Computed values

formula, space group, functional, volume [Å³/atom], experimental value
Rb2Mg3ScF12, R-3m, r2SCAN meta-GGA, 15.5, -
SrY2PdO5, P4/mbm, r2SCAN meta-GGA, 13.4, -
Sc2Nb3Si3, Amm2, r2SCAN meta-GGA, 17.3, -
Cs2RbPa2O7, I4/mmm, r2SCAN meta-GGA, 19.4, -
AgCuSb2Se4, C2, r2SCAN+rVV10, 24.5, -
KTl4Cl5, Immm, r2SCAN+rVV10, 31.8, -
RbK4I4Br, I4/m, r2SCAN+rVV10, 42.5, -
Y3Ir3Zn, Cmcm, r2SCAN meta-GGA, 20.5, -
Y2TiIr3Ge4, P-4m2, r2SCAN meta-GGA, 18.1, -
AgZr2S4, Fd-3m, r2SCAN meta-GGA, 22.0, -
Tm2Ge2O7, P41212, r2SCAN meta-GGA, 12.6, volume = 12.78 Å³/atom (diffraction)
NiPdAs6, C2/m, r2SCAN meta-GGA, 19.3, -